DFT results

PuPt3 (space group Pm-3m) was studied in r2SCAN-L (remark: doubtful: the cell isn't fully relaxed), where its density of electronic states g(E) within roughly 0.2 eV on either side of the Fermi level equals 2.054 states/eV per atom, its mean magnitude of the group velocity on the Fermi surface equals 1.120 10⁵ m/s, its spin polarization near the Fermi level equals 82.43 % and its largest single-site spin moment (m_max) equals 4.545 Bohr magnetons.
Within SevenNet-l3i5 (machine-learned potential), PdNi6Co3Sn2 (space group P-3m1) is found to have a ΔH_f of 0.0 eV atom⁻¹.
Within GGA-PBEsol, HfPdCoGa (space group F-43m, cubic) is found to have a bulk modulus of 179 GPa.
Within v2-sregTM, AgScSeS (space group R3m) is found to have a calculated minimum vertical band gap of 1.785 eV.
Within SevenNet-l3i5 (machine-learned potential), In3Al2As4Sb (space group R3m, rhombohedral) is found to have a bulk modulus of 52 GPa.
Within PET-MAD-S 1.6 (machine-learned potential), GeSe2 (space group I-42d) (on the lattice of GeS2) is found to have a bulk modulus of 39 GPa.
TaFeIrNi (space group Pmmm, orthorhombic) was studied in GGA-PBEsol, where its lowest Γ-point phonon frequency excluding acoustic modes (imaginary reported as negative) equals 132.4 1/cm.
Within HSE, K3RbCl8F4 (space group I4/mmm, tetragonal) is found to have a calculated minimum vertical band gap of 4.246 eV and a direction-averaged hole mass m_h (harmonic mean) of 2.365 mₑ.
Within LDA, AgSb2Se4 (space group R-3m, rhombohedral) (remark: doubtful) is found to have a density of electronic states g(E) within roughly 0.2 eV on either side of the Fermi level of 0.454 states/eV per atom.
Na2H4InO4I (space group P4/nmm, tetragonal) was studied in evGW0@PBEsol, where its calculated electronic band gap equals 5.7 eV.
orthopyroxene magnesium metagermanate (-0.75% (001) biaxial strain) was studied in HSE, where its calculated electronic band gap equals 5.1 eV. Experiment gives unstrained MgGeO3 (Pbca) an optical gap of 5.68 eV (polycrystal, 295 K, diffuse reflectance).
Within HSE06+D3(BJ), InSbSSe2 (space group P3m1) (remark: doubtful: it includes the strain energy of another functional's geometry) is found to have a ΔH_f of -0.5 eV atom⁻¹.
O1-NiO2 (space group P-3m1) (+3% uniaxial strain along [0001]) was studied in optB86b-vdW (remark: doubtful: it relaxed to a cell whose proportions differ from the given one's by over 8%), where its direction-averaged hole mass m_h (harmonic mean) equals 3.462 mₑ, its strain-induced change in total energy equals 0.565 meV/atom and its tension-positive uniaxial stress equals 1.038 GPa.
VNi6Ge6 (space group P6/mmm, hexagonal) was studied in r²SCAN, where its cell volume per atom equals 13 Å³/atom.
LuAgCuAl (space group F-43m, cubic) was studied in r²SCAN, where its D_calc equals 8.926 g/cc, its mean nearest-neighbour distance equals 2.825 angstrom, its lattice constant a equals 6.525 angstrom and its average of the 8 shortest interatomic distances from the Lu site equals 2.825 angstrom.
InSeBr (space group P63mc) was studied in rev-vdW-DF2 (remark: doubtful: the cell is unstable against strain in DFT), where its arithmetic mean of the Voigt and Reuss shear moduli equals 8.59 GPa, its polycrystalline Young's modulus (Hill) equals 23.01 GPa, its elastic stiffness constant C11 equals 54.57 GPa, its elastic stiffness constant C12 equals 36.67 GPa, its elastic stiffness constant C13 equals 10.15 GPa and its elastic stiffness constant C33 equals 24.15 GPa.